Task: estimate the DFT (LDA) result for Pb2TeS (space group P4/mmm) (remark: without LO-TO splitting).
Answer: highest-frequency Γ mode without LO–TO splitting 95 1/cm

Experiment gives MoSSe (Janus 2H-type monolayer, P3m1) a highest zone-centre phonon of 444 cm⁻¹ (monolayer, 10 K, Raman).
Q: What does PBE+D3(BJ) give for MoSSe (space group P-6m2) (remark: without LO-TO splitting)?
A: The highest-frequency Γ mode without LO–TO splitting is 455 1/cm.

Task: estimate the PW91 result for KAgCl2 (space group P-3m1) (remark: without LO-TO splitting).
Answer: highest-frequency Γ mode without LO–TO splitting 173 1/cm

Task: estimate the DFT (PBE) result for half-Heusler SnPtMn (under 12 GPa) (remark: without LO-TO splitting).
Answer: highest-frequency Γ mode without LO–TO splitting 201 1/cm

Experiment gives unstrained ZrO2 (tetragonal, P42/nmc) a highest zone-centre phonon of 648 cm⁻¹ (powder, Raman spectroscopy).
Q: What does DFT (PBEsol) give for tetragonal zirconium dioxide (biaxial ε<sub>∥</sub> = +2%, (110) plane) (remark: without LO-TO splitting)?
A: The highest-frequency Γ mode without LO–TO splitting is 625 1/cm.

Q: What does DFT (PBE) give for TiGeO<sub>4</sub> (space group Cmmm) (biaxial ε<sub>∥</sub> = +1.6%, (001) plane) (remark: without LO-TO splitting)?
A: The highest-frequency Γ mode without LO–TO splitting is 745 1/cm.

When unstrained GeO2 (rutile-type, P42/mnm) is measured, the highest zone-centre phonon is 873 cm⁻¹ (300 K, micro-Raman spectroscopy).
Task: estimate the DFT (PBEsol) result for rutile germania (space group P4<sub>2</sub>/mnm) (+2.4% biaxial strain in (001), no Poisson relaxation) (remark: without LO-TO splitting).
Answer: highest-frequency Γ mode without LO–TO splitting 761 1/cm

Task: estimate the DFT (PBEsol) result for the Mo-Ru compound MoRu (space group P-6m2) (remark: without LO-TO splitting).
Answer: highest-frequency Γ mode without LO–TO splitting 162 1/cm

Task: estimate the GFN1-xTB (tight binding) result for ZrSe2 (space group P-3m1) (-1.5% uniaxial strain along [11-20]) (remark: doubtful: it relaxed to a cell whose proportions differ from the given one's by over 8%; without LO-TO splitting).
Answer: highest-frequency Γ mode without LO–TO splitting 193 1/cm

Q: What does PET-MAD-S 1.6 (machine-learned potential) give for Ta2O5 (space group Cmmm) (+1.5% biaxial strain in the (001) plane) (remark: without LO-TO splitting)?
A: The highest-frequency Γ mode without LO–TO splitting is 760 1/cm.

Q: What does DFT (r2SCAN) give for the sodium zinc hafnium oxide Na<sub>2</sub>ZnHfO<sub>4</sub> (space group C2/m) (under +1.2% shear between [010] and [100]) (remark: without LO-TO splitting)?
A: The highest-frequency Γ mode without LO–TO splitting is 620 1/cm.

Q: What does DFT (r2SCAN) give for the lithium cobalt fluoride LiCoF<sub>4</sub> (space group P2<sub>1</sub>/c) (-3% uniaxial deformation along [100]) (remark: not the ground state; without LO-TO splitting)?
A: The highest-frequency Γ mode without LO–TO splitting is 600 1/cm.